First-principles data

Q: What does r2SCAN give for a neutral Cd vacancy (site 4 of 6) in Cd6S5Se (P3m1) (36-atom cell)?
A: The mean radial shift ⟨Δr⟩ of the defect's first neighbours (negative if inward) is -0.069 Å and the maximum change in position of a host atom is 0.128 Å.

Q: What does r2SCAN give for ThSc3 (Pm-3m)?
A: The polycrystalline shear modulus in the Voigt-Reuss-Hill approximation is 32.35 GPa, the VRH-averaged elastic modulus E is 80.71 GPa, the Poisson's ratio (Voigt–Reuss–Hill average) is 0.247, the polycrystalline longitudinal sound velocity is 4.101 km/s, the shear sound speed (polycrystalline) is 2.376 km/s and the θD from the mean sound velocity is 263.1 K.

Task: estimate the PBE+D3(BJ) result for WVS₃Se (P3m1).
Answer: cell parameter a 3.182 Å and lattice parameter c 11.97 Å

Q: What does PBEsol give for Ir₂Pd (I4/mmm) (biaxially strained by -0.8% in the (001) plane)?
A: The cell parameter a is 2.699 Å and the lattice parameter c is 11.65 Å.

Task: estimate the PBE+D3(BJ) result for SnSSe (P3m1).
Answer: cell parameter a 3.750 Å and lattice parameter c 23.73 Å

Q: What does PBEsol give for a film with its surfaces parallel to the (001) planes of LiAg₂ (~14 Å thick ({0001} of the parent hexagonal lattice), outermost Ag replaced by Cu)?
A: The work function is 3.8 eV.

Q: What does PBEsol give for ordered Mg₀.₅Cd₀.₅S₀.₅Se₀.₅ (P3m1)?
A: The ΔEf is -0.9 eV atom⁻¹.

Q: What does RPBE give for ordered Mo₀.₅W₀.₅O₃ (P4mm) (remark: doubtful: it relaxed to a cell whose proportions differ from the given one's by over 8%)?
A: The ΔEf is -2.0 eV atom⁻¹.

Q: What does PBE give for a free-standing 2D crystal of InTe?
A: The EA is 3.9 eV.

Task: estimate the r2SCAN+D3(BJ) result for a Bi substitutional on Te (Bi(Te)) (site 2 of 3) in ordered PtTe₁.₇₅S₀.₂₅ (P3) (1 out of 21).
Answer: substitutional energy -0.1 eV

Task: estimate the HSE06@PBE result for a (010)-oriented surface of ordered Sn₀.₅Ge₀.₅O₂ (Cmmm) (film 13.3 angstroms in thickness).
Answer: calculated smallest valence-to-conduction band gap at the same k-point 2.308 eV

Q: What does PBE+D3(BJ) give for CdZnCl4 (C2/m)?
A: The V/N is 23 A^3/atom.

Task: estimate the LDA result for PtPdSe₄ (P2₁/c) (remark: doubtful: it includes the strain energy of another functional's geometry).
Answer: ΔEf -0.3 eV atom⁻¹

Q: What does LDA give for PdNiSi (P6̄2m) (remark: doubtful: it includes the strain energy of another functional's geometry)?
A: The ΔEf is -0.7 eV atom⁻¹.

Q: What does HSE06@PBE give for a (010)-oriented surface of α-SnS (film 8.1 angstroms in thickness)?
A: The calculated smallest valence-to-conduction band gap at the same k-point is 1.747 eV.
When bulk SnS (alpha-SnS, orthorhombic Pnma) is measured, the smallest direct gap is 1.3 eV (single crystal, 300 K, spectroscopic ellipsometry).

Task: estimate the PBE+D3(BJ) result for Janus PtSSe.
Answer: cell parameter a 3.679 Å, lattice parameter c 4.710 Å, density ρ 9.210 g/cm³, nearest-neighbor distance averaged over all atoms 2.452 Å and mean layer spacing 4.710 Å